Calculations on GaAlB2O6 (C2/c) with r2SCAN meta-GGA yield a formation energy per atom of -2.60 eV/atom.

Calculations on NbV4C4 (I4/m, no. 87) with r2SCAN meta-GGA yield a bulk modulus B of 239 GPa.

With r2SCAN+rVV10, we obtain for Pb2MoO5 (C2/m, no. 12) a formation energy per atom of -1.81 eV/atom. When it is measured, the formation enthalpy is -1274 kJ/mol, or -1.651 eV/atom (298.15 K, solution calorimetry).

With r2SCAN+rVV10, we obtain for Be(OH)2 (C2, no. 5) a magnetic moment of 0.00 μ_B/atom.

With r2SCAN meta-GGA, we obtain for Hf10Mo3Si (P6_3/mmc, no. 194) a formation energy per atom of -0.17 eV/atom.

Calculations on LaPdO3 (R-3c) with DFT (PBEsol) yield a formation energy per atom of -1.99 eV/atom.

With HSE06 hybrid DFT, we obtain for CsAgCl2 (Cmcm, no. 63) a calculated band gap of 3.77 eV. Experiment gives it an optical gap of 4.38 eV (powder, indirect, microcrystals grown with NaCl additive (Na/Ag = 0.5), Tauc plot).

With r2SCAN+U, we obtain for K2NiF5 (P4/mmm, no. 123) a magnetic moment of 0.00 μ_B/atom.